Simulation summary

[PBE] rhombohedral In2Al2O3S3 (R3), at 5 GPa: lattice constant a = 5.712 Å, lattice constant c = 15.20 Å, density = 4.962 g/cm³, mean distance to the nearest neighbour = 2.143 Å, shortest distance from In to its first shell of neighbours = 2.359 Å, longest distance from In to its first shell of neighbours = 2.653 Å
[PBE] rhombohedral K2RuCl3Br3 (R3m): lattice constant a = 7.269 Å, lattice constant c = 17.65 Å, density = 3.240 g/cm³, mean distance to the nearest neighbour = 2.674 Å, shortest distance from K to its first shell of neighbours = 3.571 Å, longest distance from K to its first shell of neighbours = 3.665 Å
[PBE] monoclinic W3Mo2CrN6 (C2/m): lattice constant a = 12.32 Å, lattice constant b = 2.864 Å, lattice constant c = 7.492 Å, density = 12.20 g/cm³, mean distance to the nearest neighbour = 2.141 Å, β of the conventional cell = 115.1 °
[PBEsol] CrTiHfN3 (P3m1): lattice constant a = 3.065 Å, lattice constant c = 7.149 Å, density = 9.149 g/cm³, mean distance to the nearest neighbour = 2.109 Å, shortest distance from Cr to its first shell of neighbours = 2.050 Å, longest distance from Cr to its first shell of neighbours = 2.099 Å
[PBEsol] tetragonal Fe2Co3Ni3 (P4mm), +0.5% uniaxial strain along [001]: lattice constant a = 3.480 Å, lattice constant c = 6.996 Å, density = 9.105 g/cm³, mean distance to the nearest neighbour = 2.455 Å, shortest distance from Fe to its first shell of neighbours = 2.446 Å, longest distance from Fe to its first shell of neighbours = 2.487 Å
[PBEsol] rock-salt ZrN (Fm-3m): lattice constant a = 4.551 Å, density = 7.413 g/cm³, mean distance to the nearest neighbour = 2.276 Å, shortest distance from N to its first shell of neighbours = 2.276 Å, longest distance from N to its first shell of neighbours = 2.276 Å [experimental value: a = 4.578 Å, density = 7.3 g/cm³ (B1, X-ray)]
[PBE] trigonal YGaAl2N4 (P3m1): lattice constant a = 3.294 Å, lattice constant c = 10.81 Å, density = 4.393 g/cm³, mean distance to the nearest neighbour = 1.959 Å, shortest distance from Y to its first shell of neighbours = 2.132 Å, longest distance from Y to its first shell of neighbours = 2.348 Å
[PBEsol] rhombohedral ordered Sc0.75Ga0.25N (R-3m), -3.6% biaxial strain in the (0001) plane: lattice constant a = 3.024 Å, lattice constant c = 30.78 Å, density = 5.326 g/cm³, mean distance to the nearest neighbour = 2.157 Å, shortest distance from Sc to its first shell of neighbours = 2.175 Å, longest distance from Sc to its first shell of neighbours = 2.190 Å
[PBE] MgGa2SiO6 (P-6m2), at 3 GPa: lattice constant a = 3.176 Å, lattice constant c = 11.68 Å, density = 4.687 g/cm³, mean distance to the nearest neighbour = 1.828 Å, shortest distance from Ga to its first shell of neighbours = 1.938 Å, longest distance from Ga to its first shell of neighbours = 1.938 Å
[rVV10] trigonal AlB2As3 (P3m1), +1.6% biaxial strain in the (0001) plane: lattice constant a = 3.464 Å, lattice constant c = 21.18 Å, density = 4.126 g/cm³, mean distance to the nearest neighbour = 2.235 Å, shortest distance from Al to its first shell of neighbours = 2.545 Å, longest distance from Al to its first shell of neighbours = 2.694 Å
[PBE] tetragonal LaY3Ni4Si4 (P4mm): lattice constant a = 4.081 Å, lattice constant c = 13.25 Å
[PBEsol] δ-WN (P-6m2), -1% biaxial strain in the (11-20) plane: lattice constant a = 2.831 Å, lattice constant c = 2.849 Å, density = 16.47 g/cm³, mean distance to the nearest neighbour = 2.167 Å, shortest distance from W to its first shell of neighbours = 2.167 Å, longest distance from W to its first shell of neighbours = 2.177 Å [experimental value: unstrained WN (delta, hexagonal, P-6m2): a = 2.893, c = 2.826 Å; unstrained WN (hexagonal, P-6m2): density = 15940 kg/m³]
[PBEsol] orthorhombic PtNiAgCu5 (Pmm2): lattice constant a = 3.599 Å, lattice constant b = 3.728 Å, lattice constant c = 7.378 Å, density = 11.40 g/cm³, mean distance to the nearest neighbour = 2.518 Å, shortest distance from Ag to its first shell of neighbours = 2.586 Å
[PBEsol] orthorhombic tantalum pentoxide (Pmm2): lattice constant a = 3.827 Å, lattice constant b = 7.307 Å, lattice constant c = 6.183 Å, density = 8.489 g/cm³, mean distance to the nearest neighbour = 1.930 Å [experimental value: Ta2O5 (β, orthorhombic): density = 8.18 g/cm³]
[r2SCAN] Rh5B4 (P63/mmc), at 20 GPa: lattice constant a = 3.271 Å, lattice constant c = 19.65 Å, density = 10.17 g/cm³, mean distance to the nearest neighbour = 2.089 Å, shortest distance from Rh to its first shell of neighbours = 2.043 Å, longest distance from Rh to its first shell of neighbours = 2.235 Å [experimental value: Rh5B4 (hexagonal, P63/mmc) at ambient pressure: a = 3.306, c = 20.394 Å, density = 9.6 g/cm³ (theoretical density from lattice)]
[PBEsol] monoclinic ordered Sn0.0625Si0.4375Ge0.5 (Pm), -1% biaxial strain in the (100) plane: lattice constant a = 6.901 Å, lattice constant b = 3.928 Å, lattice constant c = 13.02 Å, density = 4.278 g/cm³, mean distance to the nearest neighbour = 2.391 Å, shortest distance from Si to its first shell of neighbours = 2.345 Å
[LDA] monoclinic CdZnW2O8 (P2), -3% uniaxial strain along [010]: lattice constant a = 4.847 Å, lattice constant b = 5.596 Å, lattice constant c = 5.004 Å, density = 8.242 g/cm³, mean distance to the nearest neighbour = 1.886 Å, shortest distance from Zn to its first shell of neighbours = 2.037 Å
[rev-vdW-DF2] Sn2SSe (Pmn21), -3% biaxial strain in the (010) plane: lattice constant a = 3.989 Å, lattice constant b = 11.70 Å, lattice constant c = 4.271 Å, density = 5.806 g/cm³, mean distance to the nearest neighbour = 2.719 Å, shortest distance from S to its first shell of neighbours = 2.640 Å
[r2SCAN] AgSn (P3m1): lattice constant a = 3.214 Å, lattice constant c = 9.910 Å, density = 8.487 g/cm³, mean distance to the nearest neighbour = 2.942 Å, shortest distance from Sn to another atom = 3.017 Å
[PBE] PbSrTi2O6 (P4mm), +3% uniaxial strain along [110]: lattice constant a = 3.979 Å, lattice constant c = 7.992 Å, density = 6.389 g/cm³, mean distance to the nearest neighbour = 2.065 Å, shortest distance from Ti to its first shell of neighbours = 1.819 Å, longest distance from Ti to its first shell of neighbours = 2.000 Å
[PBE] Cu2InScO4 (P-3m1), +1.5% biaxial strain in the (11-20) plane: lattice constant a = 3.329 Å, lattice constant c = 11.76 Å, density = 5.236 g/cm³, mean distance to the nearest neighbour = 1.944 Å, shortest distance from Cu to its first shell of neighbours = 1.859 Å, longest distance from Cu to its first shell of neighbours = 1.878 Å
[PBE] monoclinic CrFeB8 (C2/m): lattice constant a = 7.114 Å, lattice constant b = 2.952 Å, lattice constant c = 7.096 Å, density = 4.378 g/cm³, mean distance to the nearest neighbour = 1.782 Å, β of the conventional cell = 98.45 °
[PBEsol] rutile TiO2 (P42/mnm): lattice constant a = 4.594 Å, lattice constant c = 2.943 Å, density = 4.271 g/cm³, mean distance to the nearest neighbour = 1.944 Å, shortest distance from Ti to its first shell of neighbours = 1.944 Å, longest distance from Ti to its first shell of neighbours = 1.977 Å [experimental value: a = 4.585, c = 2.953 Å (rutile), density = 4.24 g/cm³ (rutile, specific gravity)]
[PBEsol] half-Heusler HoNiSb: lattice constant a = 6.265 Å, density = 9.327 g/cm³, mean distance to the nearest neighbour = 2.713 Å [experimental value: a = 6.262 Å (diffraction)]
[PBE+U] orthorhombic Pb5Ti3Mn2O15 (Pmm2): lattice constant a = 3.828 Å, lattice constant b = 19.20 Å, lattice constant c = 4.587 Å
[PBE] GaAlSb2 (P-4m2), +1% uniaxial strain along [110]: lattice constant a = 4.417 Å, lattice constant c = 6.191 Å, density = 4.678 g/cm³, mean distance to the nearest neighbour = 2.697 Å, shortest distance from Ga to its first shell of neighbours = 2.697 Å, longest distance from Ga to its first shell of neighbours = 2.697 Å
[rVV10] rhombohedral ZnAl2P2I2 (R3m), at 3 GPa: lattice constant a = 3.878 Å, lattice constant c = 81.28 Å, density = 4.096 g/cm³, mean distance to the nearest neighbour = 2.528 Å, shortest distance from Al to its first shell of neighbours = 2.316 Å, longest distance from Al to its first shell of neighbours = 2.931 Å
[rev-vdW-DF2] GaB2N2P (Cm), at 10 GPa: lattice constant a = 13.54 Å, lattice constant b = 2.901 Å, lattice constant c = 7.344 Å, density = 3.771 g/cm³, mean distance to the nearest neighbour = 1.538 Å, shortest distance from Ga to its first shell of neighbours = 1.818 Å
[PBE+D3(BJ)] monoclinic ordered SnS1.25Se0.75 (Cm), at 2 GPa: lattice constant a = 23.64 Å, lattice constant b = 3.704 Å, lattice constant c = 6.400 Å, density = 5.361 g/cm³, mean distance to the nearest neighbour = 2.607 Å, shortest distance from Se to its first shell of neighbours = 2.680 Å
[PBE] orthorhombic TiWAl2Co2 (Imm2): lattice constant a = 4.874 Å, lattice constant b = 4.957 Å, lattice constant c = 6.629 Å, density = 8.368 g/cm³, mean distance to the nearest neighbour = 2.509 Å
[PBEsol] tetragonal CaAg2GeO4 (I-42m): lattice constant a = 4.945 Å, lattice constant c = 9.836 Å, density = 5.419 g/cm³, mean distance to the nearest neighbour = 1.964 Å, shortest distance from Ge to its first shell of neighbours = 1.771 Å, longest distance from Ge to its first shell of neighbours = 1.771 Å
[PBE] orthorhombic Ti6Co3Al7 (Pmm2): lattice constant a = 3.785 Å, lattice constant b = 3.985 Å, lattice constant c = 15.63 Å, density = 4.599 g/cm³, mean distance to the nearest neighbour = 2.655 Å, shortest distance from Al to its first shell of neighbours = 2.576 Å